Computed values

Within HSE06, Ga5AlB2N8 (P3m1) (at 12 GPa) is found to have a change in volume of -4.775 %.
K$_2$FeSe$_2$ (Ibam) was studied in r2SCAN+rVV10, where its calculated band gap equals 1.24 eV.
Within LDA, chromous sulfide (P6$_3$/mmc) (remark: not the ground state; doubtful: it relaxed to a cell whose proportions differ from the given one's by over 8%) is found to have a volume of 11.9 Å³/atom. When it is measured, the volume is 14.81 Å³/atom (diffraction).
Within HSE03, Al$_2$W$_2$O$_7$ (C2/m) (under an applied pressure of 2.5 GPa) (remark: doubtful: the cell's symmetry or starting geometry may have kept it from a lower structure) is found to have a volume of 10.7 Å³/atom.
Within GGA-PBEsol, scheelite-type barium tungsten oxide (sheared by +4.5% between the [001] and [110] axes) (remark: doubtful) is found to have a hole mass (harmonic mean over directions) of 2.847 m_e.
Within HSE06+BSE, MgCdSe2 (Amm2) (-0.5% biaxial strain in the (100) plane) is found to have a median energy of the optical transitions of 5.174 eV.
Within r2SCAN+D3(BJ), ReTa<sub>3</sub>S<sub>8</sub> (P-6m2) is found to have a lattice constant a of 3.305 Å, a lattice constant c of 24.22 Å, a density of 7.144 g/cm³, a mean distance to the nearest neighbour of 2.444 Å, a shortest distance from Ta to its first shell of neighbours of 2.456 Å and a longest distance from Ta to its first shell of neighbours of 2.467 Å.
Within PET-MAD-S 1.6 (machine-learned potential), Cs$_2$Rb$_2$HgSb$_2$ (R$\bar{3}$m) (under biaxial strain of +1% in the (0001) plane) is found to have an energy relative to the unstrained cell of 0.689 meV/atom and a mean in-plane stress, positive in tension of 0.203 GPa.